{"formula": "MnP-type NiSi", "sg": "Pnma", "case": "(100) surface, 5.2 Å film", "xc": "r2SCAN", "specific surface energy [J m-2]": 2.32}
{"formula": "Th₂CeO₆ (001)", "sg": "#71", "case": "thickness t = 11.7 Å", "xc": "HSE06", "calculated energy band gap [eV]": 3.33}
{"formula": "palladium", "xc": "PET-MAD-S 1.6 (machine-learned potential)", "isotropic aggregate V_P [km s⁻¹]": 4.369, "transverse sound velocity v_t of the polycrystalline aggregate [km s⁻¹]": 1.819, "Debye characteristic temperature from elastic data [K]": 249.1, "observed": "longitudinal speed of sound = 4.68 km/s (polycrystal), transverse speed of sound = 1.958 km/s (298 K, quasi-isotropic), Debye temperature = 275 K (from elastic constants, elastic constants extrapolated to 0 K)"}
{"formula": "CrZrN2", "sg": "P4/mmm", "case": "(110) surface, 6.6 Å film", "xc": "PBEsol", "average nearest-neighbor distance [Å]": 2.129, "vertical distance between the film's topmost and bottommost nuclei [Å]": 4.530, "min. internuclear distance [Å]": 2.079}